formula & symmetry & case & theory & remark & result & measured \\
\hline
ScRh$_{2}$CoB & P4/mmm & - & LDA & - & DOS near E$_{F}$ (about ±0.2 eV) 0.659 states/eV per atom; spin polarization ratio near the Fermi energy -19.37 %; largest local spin magnetic moment μ$_{spin}$ 0.591 μ_B & - \\
NaNdO$_{2}$ & R$\bar{3}$m & at 6 GPa & r2SCAN & doubtful: the cells may be in different spin or electronic states, so their differences needn't come from the stated change & computed band gap 1.95 eV & - \\
CuFeBr$_{2}$I$_{2}$ & P1 & -2% biaxial strain in the (010) plane & r2SCAN & - & largest local spin magnetic moment μ$_{spin}$ 3.721 μ_B; strain energy 2.006 meV per atom; average of the two in-plane principal stresses (tension taken as positive) -0.490 GPa & - \\
ordered Rb$_{0.5}$K$_{0.5}$CuC$_{2}$ & P$\bar{4}$m2 & at 4 GPa & r2SCAN & - & average electron effective mass 0.31 m₀ & - \\
RePt2 & I41/amd & - & r2SCAN & - & DOS near E$_{F}$ (about ±0.4 eV) 0.915 states/eV per atom & - \\
Li$_{2}$CaPbCl$_{6}$ & R3 & -3% uniaxial strain along [0001] & HSE06 & - & computed minimum direct energy gap 5.138 eV; strain energy 1.895 meV per atom; applied uniaxial stress (σ > 0 for tension) -0.723 GPa & - \\
Rh$_{8}$Au & I4/mmm & -3% biaxial strain in the (001) plane & r2SCAN & doubtful & strain energy 35.27 meV per atom & - \\
BaPtGe$_{2}$ & R$\bar{3}$m & - & HSE06 & - & computed band gap 0.00 eV & - \\
Cd2SiGeP3Sb & P1 & - & r2SCAN & - & formation energy per atom -0.13 eV/atom & - \\
La6GeAs2 & Amm2 & - & mBEEF & doubtful: it includes the strain energy of another functional's geometry & formation energy per atom -0.92 eV/atom & - \\
KNiCl$_{3}$ (potassium nickel trichloride) & Pm$\bar{3}$m & - & SevenNet-l3i5 (machine-learned potential) & not the ground state & formation energy per atom -1.08 eV/atom & - \\
ScCr$_{2}$Ge$_{2}$ & I4/mmm & - & PBEsol & - & mean atomic volume 15.6 A^3/atom & - \\
Pd$_{2}$Se$_{3}$ & R$\bar{3}$m & - & r²SCAN+rVV10 & - & DOS near E$_{F}$ (about ±0.2 eV) 0.521 states/eV per atom & - \\
TaMoSSe$_{3}$ & P3m1 & - & rev-vdW-DF2 & - & formation energy per atom -0.71 eV/atom & - \\
Ca2Ag2ZrSe4S & Cm & - & HSE06 & - & computed minimum direct energy gap 1.265 eV & - \\
Na2H4GaO4Cl & P4/nmm & - & PBEsol & - & c$_{33}$ 48.11 GPa; c$_{44}$ 22.73 GPa; ν$_{VRH}$ 0.288; longitudinal wave speed c$_{L}$ in a polycrystal 4.676 km/s; polycrystalline shear wave velocity 2.552 km/s; Debye temperature Θ$_{D}$ from the average sound velocity 369.6 K & - \\
ordered PtS$_{1.6}$Se$_{0.4}$ & P$\bar{3}$m1 & +2% uniaxial strain along [1-100] & rev-vdW-DF2 & - & mean atomic volume 18.6 A^3/atom & - \\
Na2Zn2AsP & P-4m2 & - & PBEsol & - & formation energy per atom -0.23 eV/atom & - \\
SiGe & I-4 & - & PET-OMAD-S (machine-learned potential) & - & mean atomic volume 21.2 A^3/atom & - \\
polar orthorhombic zirconia & - & -1.5% biaxial strain in the (010) plane & PBEsol & - & mean atomic volume 11.0 A^3/atom & unstrained ZrO2 (Pca21): volume 11.28 Å³/atom (diffraction) \\
2H delafossite InAgO$_{2}$ & - & - & r2SCAN & doubtful & hole effective mass m$_{h}$* harmonically averaged over directions 1.214 m₀ & - \\
YTi$_{2}$Ge$_{4}$ & Immm & - & r²SCAN+SOC & doubtful: it includes the strain energy of another functional's geometry & formation energy per atom -0.54 eV/atom & - \\
Pb$_{3}$CaO$_{4}$ & Cmmm & - & LDA & doubtful: it includes the strain energy of another functional's geometry & formation energy per atom -1.67 eV/atom & - \\
Al$_{8}$Pb & I4/mmm & on the lattice of Al8Ge & LDA & - & DOS near E$_{F}$ (about ±0.2 eV) 0.406 states/eV per atom & - \\